- monoclinic hafnium(IV) oxide [P2₁/c]: DFT (PBE) computed E_gap 3.96 eV [experiment: band gap 5.7 eV (monoclinic)]
- HfTe5 [Cmcm]: hybrid DFT (HSE06) computed E_gap 0.00 eV [experiment: band gap 0.03 eV (single crystal, Arrhenius fit of resistivity)]
- CoCuSi4 [R-3m], (11-20) surface, 7.7 Å film: DFT (PBEsol) computed E_gap 0.00 eV
- Al₄TaTi [Amm2], (010) surface, 7.8 Å thick layer: revPBE computed E_gap 0.00 eV
- BaLi₄N₂ [I4₁/amd]: DFT (PBE) computed E_gap 0.81 eV
- BiSbTe3 [R3m], sheet, 2 layers: DFT-LDA computed E_gap 0.41 eV
- GaB3Sb4 [P-43m]: DFT (PBEsol) computed E_gap 0.00 eV
- wurtzite AlN [P63mc], (10-10) surface, 13.5 Å film: PBE0@PBE computed E_gap 4.74 eV [experiment: bulk AlN (wurtzite, P63mc): band gap 6.1 eV (0 K)]